With PBE, we obtain for TiWCN (space group P3) a lattice constant a of 5.153 Å, a lattice constant c of 5.711 Å, a density of 9.775 g/cm³, a mean distance to the nearest neighbour of 2.043 Å, a shortest distance from Ti to its first shell of neighbours of 2.138 Å and a longest distance from Ti to its first shell of neighbours of 2.175 Å. Measurements on CoPt (P4/mmm) find an ordered moment of 1.7 μB (for Co, on a powder). Calculations on L10 CoPt with RPBE yield a density of states within about 0.2 eV of the Fermi level of 1.147 states/eV per atom, a mean Fermi velocity of 3.697 10⁵ m/s, a spin polarisation near the Fermi level of -65.81 % and a largest spin moment on one atom of 1.982 μB. Calculations on PtNi₅ (space group P2/m) with r²SCAN yield a computed band gap of 0.00 eV. When unstrained TaNi3 (Pmmn) is measured, the volume is 12.22 Å³/atom (diffraction). Calculations on D0a TaNi₃ (uniaxial [010] strain of -2.4%) with PET-OMat-S (machine-learned potential) yield a volume of 12.1 Å³ per atom. Calculations on Al₃P₂As (space group P3m1) (shear strain of +6.75% between the [11̄00] and [112̄0] directions) with GW (G0W0@LDA) yield a computed band gap of 1.30 eV. Calculations on CrN (chromium(III) nitride) (space group I4/mmm) with PBEsol (remark: doubtful) yield a density of states within about 0.4 eV of the Fermi level of 0.635 states/eV per atom. When unstrained Ni3Sn4 (C2/m) is measured, the volume is 17.86 Å³/atom (diffraction). Calculations on Ni3Sn4 (space group C2/m) (+0.5% biaxial strain in the (001) plane) with PBEsol yield a volume of 17.6 Å³ per atom. Calculations on TiPd₂Hg (space group Fm3̄m) (same cell size and shape as TiPd₂Zn) with PET-OMAD-S (machine-learned potential) (remark: without LO-TO splitting) yield a highest zone-center phonon of 223 cm⁻¹. With r²SCAN, we obtain for IrGe (space group Pnma) ((001) plane strained biaxially by +1%, remaining dimensions unchanged) a density of states within about 0.2 eV of the Fermi level of 0.508 states/eV per atom, an energy relative to the unstrained cell of 3.958 meV/atom and a mean in-plane stress, positive in tension of 4.269 GPa. Calculations on GeSi2C2Sn (space group P3m1) (+1.2% biaxial strain in the (0001) plane) with PBEsol yield a density of states within about 0.2 eV of the Fermi level of 0.129 states/eV per atom, an energy relative to the unstrained cell of 3.223 meV/atom and a mean in-plane stress, positive in tension of 2.956 GPa. With rev-vdW-DF2, we obtain for a 2D slab of SnSiCS a computed band gap of 0.87 eV. Calculations on Pb2ScNbO6 (space group Amm2) with MACE-MPA-0 (machine-learned potential) yield a formation energy of -2.41 eV per atom. With PBE+U, we obtain for Cu₄NiF₇ (space group F4̄3m) a formation energy of -1.59 eV per atom. With PBE, we obtain for HfSi₂O₆ (space group C2) an electron effective mass of 0.56 electron masses. As measured, InSe (rhombohedral, R3m) at ambient pressure has a smallest direct gap of 1.35 eV. Calculations on γ-indium(II) selenide (space group R3m) (under an applied pressure of 4.5 GPa) with HSE06@PBE yield a computed smallest direct gap of 1.201 eV. Experimentally, unstrained PtNi3 (Cu3Au type (L1_2), ordered, Pm-3m) has a saturation moment per atom of 0.38 μB (annealed, ordered; extrapolated to 0 K). Calculations on L12 PtNi₃ (same cell size and shape as PtCu₃) with PBE yield a magnetic moment of 0.64 μB per atom. Calculations on Sn₃GeSe₄ (space group Pm) ((001) plane strained biaxially by +1%, remaining dimensions unchanged) with r²SCAN+rVV10 yield a mean distance to the nearest neighbour of 2.686 Å, a shortest distance from Sn to its first shell of neighbours of 2.734 Å and a longest distance from Sn to its first shell of neighbours of 2.794 Å. Calculations on SnSi₆C₇ (space group R3m) (uniaxial [112̄0] strain of +1.5%) with PBE yield a volume of 11.4 Å³ per atom. Experiment gives unstrained SrCd2Sb2 (P-3m1) a = 4.709, c = 7.822 Å (diffraction). With PBE, we obtain for SrCd₂Sb₂ (space group P3̄m1) (+0.75% biaxial strain parallel to (101̄0)) a lattice constant c of 7.954 Å, a density of 5.817 g/cm³, a mean distance to the nearest neighbour of 3.015 Å, a shortest distance from Sb to its first shell of neighbours of 2.916 Å, a longest distance from Sb to its first shell of neighbours of 3.419 Å and a strain normal to the (10-10) plane of -0.494 %. With PBEsol, we obtain for Zr₂GeSiTe₈ (space group Pmmm) a density of 5.923 g/cm³, a mean distance to the nearest neighbour of 2.771 Å, a lattice constant a of 3.909 Å, a lattice constant b of 9.658 Å, a lattice constant c of 9.684 Å and a mean distance from the Te site to its first shell of neighbours of 2.803 Å. With r²SCAN, we obtain for NbOS (space group Cmmm) (under an applied pressure of 9 GPa) a density of states within about 0.2 eV of the Fermi level of 0.450 states/eV per atom. With PBE, we obtain for TiPtSi (space group Pnma) (+0.8% biaxial strain in the (001) plane) a lowest optical phonon at the zone centre (negative if imaginary) of 71.30 cm⁻¹. With WC, we obtain for CoCu (space group P6̄m2) (+0.8% biaxial strain parallel to (101̄0)) a magnetic moment of 0.80 μB per atom. With PBEsol, we obtain for In₃PAs₂ (space group I4̄m2) (+1.5% biaxial strain parallel to (001)) a volume of 27.6 Å³ per atom.